Calculated properties

Q: What does DFT-PBEsol give for Ge$_{3}$Si$_{3}$N$_{8}$ [P$\bar{6}$, #174] (+1.5% uniaxial strain parallel to [1$\bar{1}$00])?
A: The mean atomic volume is 11.6 A^3/atom.

Q: What does PBE+D3(BJ) give for AlB$_{6}$As$_{7}$ [Fmm2, #42]?
A: The mean atomic volume is 18.6 A^3/atom.

Q: What does DFT-PBE give for Ta$_{2}$O$_{5}$ [Pmmn, #59]?
A: The directionally averaged hole effective mass (harmonic mean) is 2.308 mₑ.

Task: estimate the DFT (r2SCAN) result for TiTa2NbN4 [R3m].
Answer: lattice parameter a 3.076 Å, unit cell dimension c 30.42 Å, ρ 11.16 g/cc, average distance from each atom to its closest neighbor 2.163 Å, minimum first-shell distance around Ta 2.168 Å and longest Ta bond length in the first coordination shell 2.190 Å

Q: What does DFT (LDA) give for SiCoGe [P$\bar{6}$2m, #189] (remark: doubtful: it includes the strain energy of another functional's geometry)?
A: The E$_{form}$ is 0.17 eV atom⁻¹.

Q: What does DFT-PBEsol give for cuprite Cu$_{2}$O (-1.5% uniaxial strain parallel to [111])?
A: The lowest q = 0 optical phonon frequency ν$_{opt}$ (minus sign if imaginary) is 60.65 1/cm.

Task: estimate the rev-vdW-DF2 result for SnMgO2 [Cm].
Answer: mean atomic volume 13.9 A^3/atom

Q: What does r2SCAN+rVV10 give for TiSi$_{2}$C$_{3}$ [P3m1, #156]?
A: The E$_{form}$ is 0.34 eV atom⁻¹.

Q: What does DFT-PBEsol give for Pt [Fm$\bar{3}$m, #225]?
A: The mean atomic volume is 15.0 A^3/atom.
In experiments on Pt (Fm-3m), the volume is 15.08 Å³/atom (diffraction).

Task: estimate the DFT (LDA) result for InAl$_{2}$N$_{3}$ [Immm, #71].
Answer: lowest q = 0 optical phonon frequency ν$_{opt}$ (minus sign if imaginary) 41.95 1/cm

Q: What does MACE-MPA-0 (machine-learned potential) give for RuNbN [P3m1] (remark: doubtful: it relaxed to a cell whose proportions differ from the given one's by over 8%; without LO-TO splitting)?
A: The highest Γ-point phonon frequency is 342 1/cm.

Q: What does PET-OMAD-S (machine-learned potential) give for WMo [Cmmm, #65] (ε$_{biax}$ = +1.5% in the (010) plane)?
A: The strain energy per atom is 8.809 meV per atom and the avg. in-plane stress (+ = tension) is 5.880 GPa.

Q: What does DFT-PBEsol give for Zr$_{5}$CN$_{4}$ [C2/m, #12] (ε$_{biax}$ = +1.6% in the (100) plane)?
A: The mean atomic volume is 12.2 A^3/atom.

Task: estimate the DFT-PBE result for Sr$_{7}$CaTi$_{8}$O$_{24}$ [Pm$\bar{3}$m, #221] (ε$_{biax}$ = +0.5% in the (111) plane).
Answer: lattice parameter a 7.886 Å, ρ 4.809 g/cc, average distance from each atom to its closest neighbor 2.125 Å, minimum first-shell distance around Sr 2.775 Å, longest Sr bond length in the first coordination shell 2.819 Å and lattice strain Δd/d$_{0}$ of the (111) planes -0.327 %

Q: What does PBE0@PBE give for HfCl4 [P2/c] (-1.5% biaxial strain in the (001) plane)?
A: The theoretical minimum direct band gap is 6.226 eV.

Q: What does HSE06@PBE give for Ga$_{2}$AlN$_{3}$ [I$\bar{4}$m2, #119]?
A: The theoretical minimum direct band gap is 3.527 eV.
In the lab, Ga2AlN3 (alloy, P63mc) shows a band gap of 4.09 eV (film, photoluminescence peak).